Simulation summary

Task: estimate the r²SCAN+D3(BJ) result for LiSbO₂ (No. 129).
Answer: heat of formation -1.7 eV atom⁻¹

Task: estimate the r²SCAN result for Ga₃BN₂As₂ (No. 6).
Answer: heat of formation -0.3 eV atom⁻¹

When YSb (NaCl type, Fm-3m) is measured, the formation enthalpy is -53 kcal/mol.
Task: estimate the rVV10 result for CsCl-type yttrium monoantimonide (remark: doubtful: it includes the strain energy of another functional's geometry).
Answer: heat of formation -0.8 eV atom⁻¹

Task: estimate the GGA-PBEsol result for HfTiAg (No. 123).
Answer: heat of formation -0.1 eV atom⁻¹

Q: What does r²SCAN give for Co₂ScO₆ (No. 162)?
A: The heat of formation is -1.8 eV atom⁻¹.

Task: estimate the r²SCAN+SOC result for TiWCu₂Rh₂ (No. 44).
Answer: heat of formation 0.0 eV atom⁻¹

Q: What does r²SCAN give for LaMgGa₄ (No. 191)?
A: The heat of formation is -0.5 eV atom⁻¹.

Q: What does HSE give for laitakarite (Bi₄Se₃) (remark: doubtful: it includes the strain energy of another functional's geometry)?
A: The heat of formation is -0.3 eV atom⁻¹.

Task: estimate the MS-PBEl result for Pt₂NiCu₉ (No. 65) (remark: doubtful: it includes the strain energy of another functional's geometry).
Answer: heat of formation -0.1 eV atom⁻¹

As measured, CuO (C2/c) has a formation enthalpy of -157.3 kJ/mol (tenorite, 298 K).
Q: What does r²SCAN give for monoclinic copper monoxide (No. 15)?
A: The heat of formation is -0.7 eV atom⁻¹.

Q: What does GGA-PBEsol give for Ru₂AlB₂ (No. 65)?
A: The heat of formation is -0.4 eV atom⁻¹.

Q: What does GGA-PBEsol give for DySH (No. 187)?
A: The heat of formation is -1.6 eV atom⁻¹.

Task: estimate the optB86b-vdW result for VRu (No. 74) (remark: doubtful: it includes the strain energy of another functional's geometry).
Answer: heat of formation -0.2 eV atom⁻¹

Experiment gives ZnS (F-43m) a formation enthalpy of -206.1 kJ/mol.
Q: What does r²SCAN give for zinc monosulfide (ZnS) (No. 136)?
A: The heat of formation is -0.9 eV atom⁻¹.

Task: estimate the r²SCAN+SOC result for Pd3Ta2S8 (P-3m1) (remark: doubtful: it includes the strain energy of another functional's geometry).
Answer: heat of formation -0.7 eV atom⁻¹

Q: What does SevenNet-l3i5 (machine-learned potential) give for Be2HgSSe2 (Cmc21)?
A: The heat of formation is -0.6 eV atom⁻¹.

Task: estimate the MACE-MPA-0 (machine-learned potential) result for ZrPt₈ (No. 139).
Answer: heat of formation -0.5 eV atom⁻¹

Task: estimate the vdW-DF-cx result for LaAu5 (F-43m).
Answer: heat of formation -0.5 eV atom⁻¹

Q: What does N12 give for Pb₅CdSn₂Se₈ (No. 8)?
A: The heat of formation is -0.4 eV atom⁻¹.

Task: estimate the optB86b-vdW result for NbWMo₂ (No. 225).
Answer: heat of formation -0.1 eV atom⁻¹

Q: What does PET-OMat-S+D3(BJ) (machine-learned potential) give for tricalcium diarsenide (Ca₃As₂) (No. 194)?
A: The heat of formation is -1.0 eV atom⁻¹.

Q: What does rev-vdW-DF2 give for ordered CdSe₀.₅Te₀.₅ (No. 129)?
A: The heat of formation is -0.4 eV atom⁻¹.

Q: What does r²SCAN give for MgHg₂Pb₂Te₅ (No. 44)?
A: The heat of formation is -0.4 eV atom⁻¹.

Q: What does SevenNet-0 (machine-learned potential) give for PtCuO₂ (No. 10)?
A: The heat of formation is -0.4 eV atom⁻¹.